r2SCAN predicts that monoclinic La<sub>2</sub>Gd<sub>2</sub>ON<sub>3</sub> [No. 6] has a formation energy of -2.0 eV per atom.
In the lab, CdO (rocksalt, Fm-3m) shows a highest zone-centre phonon of 262 cm⁻¹ (infrared measurements). r2SCAN predicts that cubic CdO [No. 223] (remark: without LO-TO splitting) has a highest zone-center phonon of 559 cm⁻¹.